We ran PBEsol on Ni1 Pd1 Te4 (C2/m, #12) and found that its calculated band gap Eg is 0.00 eV.
When Pb3S2Se (P-3m1) is calculated with BLYP, the calculated band gap Eg is 0.40 eV.
Experiment gives CdCl2 (R-3m) a band gap of 6.4 eV (single crystal, near-normal-incidence reflectance). When CdCl2 (R-3m) is calculated with WC, the calculated band gap Eg is 3.32 eV.
When the (010) facet of Co1 F4 Li1 (P21/c, #14) (thickness t = 4.8 Å) is calculated with HSE06 (remark: not the ground state), the calculated band gap Eg is 4.12 eV.
When a sheet of Mo2Te3S (Cm) (1 layer) is calculated with HSE06@PBE, the calculated band gap Eg is 1.57 eV.
We ran PBEsol on the (11-20) facet of Al1 As1 Ga1 N1 (P3m1, #156) (thickness t = 3.5 Å) and found that its calculated band gap Eg is 2.18 eV.
We ran PBE on L12 ScIr3 (Pm-3m) and found that its calculated band gap Eg is 0.00 eV.
We ran LDA on the (11-20) facet of C1 Ge1 Si2 (R3m, #160) (thickness t = 6.8 Å) and found that its calculated band gap Eg is 0.00 eV.
Measurements on S1 Se1 Sn1 (alloy, P-3m1) find a band gap of 1.59 eV (nanostructure, diffuse reflectance). When S1 Se1 Sn1 (P21/m, #11) is calculated with r2SCAN+D3(BJ), the calculated band gap Eg is 0.92 eV.
We ran PBE on the (11-20) facet of C2 Ge1 Pb3 (P3m1, #156) (thickness t = 6.0 Å) and found that its calculated band gap Eg is 0.21 eV.
When the (100) facet of As1 Na3 Se4 (P-421c, #114) (thickness t = 11.1 Å) is calculated with PBE, the calculated band gap Eg is 0.93 eV.
Experimentally, AlN (hexagonal, P63mc) has a band gap of 6.0 eV. We ran HSE06@PBE on layered hexagonal aluminum nitride (P63/mmc, #194) and found that its calculated band gap Eg is 4.70 eV.